Calculated properties

Within r²SCAN, Ca3GeN3 (space group R-3, #148) is found to have a cell parameter a of 9.176 angstrom and a lattice parameter c of 9.289 angstrom. In experiments on it, a = 9.208, c = 9.268 Å (powder X-ray diffraction).